Calculated properties

crystal & symmetry & system & experiment & functional & remark & result \\
\hline
CSi3 & R3m, no. 160 & As dopant on a C site, sublattice concentration 1/7 & - & GGA-PBEsol & doubtful & substitutional energy -0.25 eV \\
Rb2PdC2 & P-3m1, no. 164 & ε_biaxial = -0.75%, strain plane (0001) & unstrained Rb2PdC2 (P-3m1): a = 5.323, c = 5.299 Å (4 K, neutron powder diffraction) & GGA-PBE & - & lattice constant a 5.415 Å; unit-cell parameter c 5.302 Å \\
CuPt-ordered InAs0.5Sb0.5 & - & Te dopant on a Sb site, sublattice concentration 1/7 & - & MACE-MPA-0 (machine-learned potential) & - & substitutional energy -0.28 eV \\
ordered Mg0.75Zn0.25F2 & Immm, no. 71 & - & - & GGA-PBEsol & - & one-third of the trace of the high-frequency dielectric tensor 2.165; isotropically averaged refractive index n(λ → ∞) 1.471 \\
Ba3Ti2SnO9 & Cmmm, no. 65 & - & - & GGA-PBE & - & E_f -2.76 eV atom⁻¹ \\
Zn & - & (10-10) film, about 11 Å thick & - & PW91+SOC & - & N(E) within ~0.2 eV of EF 0.278 states/eV per atom \\
GaAlN2 & R3m & (11-20) surface, 4.7 Å film & - & rSCAN & - & ionization potential (IP) 5.63 eV \\
Sc2Ge2Te5 & P-3m1, no. 164 & Br dopant on a Te site (next to 6 Ge), sublattice concentration 1/20 & - & rev-vdW-DF2 & - & substitutional energy 0.27 eV \\